- periclase (magnesium oxide): vdW-DF2 (remark: without LO-TO splitting) top optical phonon 350 cm⁻¹ [measured: highest zone-centre phonon = 396 cm⁻¹ (rocksalt, single crystal, 300 K, infrared spectroscopic ellipsometry)]
- monoclinic Li2ZrO3 (C2/c): HSEsol calculated least direct gap 5.55 eV [measured: smallest direct gap = 5.5 eV (powder, UV-vis diffuse reflectance)]
- molybdenum borocarbide (Cmcm): PBEsol energy of formation -0.34 eV per atom
- MAX-phase chromium aluminum carbide: SCAN energy of formation -0.13 eV per atom
- potassium tetracyanocadmate (Fd-3m): optB88-vdW energy of formation -0.14 eV per atom
- anatase TiO2 (I41/amd): SCAN lattice constant a 3.776 Å, lattice constant c 9.536 Å [measured: a = 3.784, c = 9.515 Å (anatase)]
- AgAsSe2 (R-3m): r2SCAN0 calculated band gap 1.06 eV [measured: AgAsSe2 (rocksalt (B1), Fm-3m): band gap = 0.9 eV]
- dolomite calcium magnesium carbonate: r2SCAN+D3 electronic permittivity 2.67
- BaTm2ZnO5 (Pnma): RPBE (remark: of the electrons alone, at long wavelengths) refractive index 2.11, birefringence 0.0188
- ytterbium(II) chloride (Pbca): SCAN volume 24.8 Å³ per atom [measured: volume = 25.61 Å³/atom (diffraction)]
- rutile NiF2 (P42/mnm): r2SCAN+rVV10 volume 10.9 Å³ per atom [measured: volume = 11.11 Å³/atom (diffraction)]
- Ru3Sn7 (Im-3m): HSE06 lattice constant a 9.327 Å [measured: a = 9.353 Å (293 K, diffraction)]
- VCo3 (P63/mmc): LDA energy of formation -0.28 eV per atom
- yttrium aluminum garnet (YAG): r²SCAN highest phonon at Γ with LO-TO splitting 871 cm⁻¹
- Nd4InSbS9 (P43212): BLYP lattice constant a 10.530 Å, lattice constant c 28.630 Å [measured: a = 10.072, c = 27.829 Å (293 K, diffraction)]
- CuAl2-type Zr2Ni: LAK elastic constant C33 150 GPa, elastic constant C44 21.0 GPa, elastic constant C66 7.9 GPa [measured: C33 = 144.8 GPa (single crystal, 293 K), C44 = 23.99 GPa (single crystal, 293 K), C66 = 9.66 GPa (single crystal, 293 K)]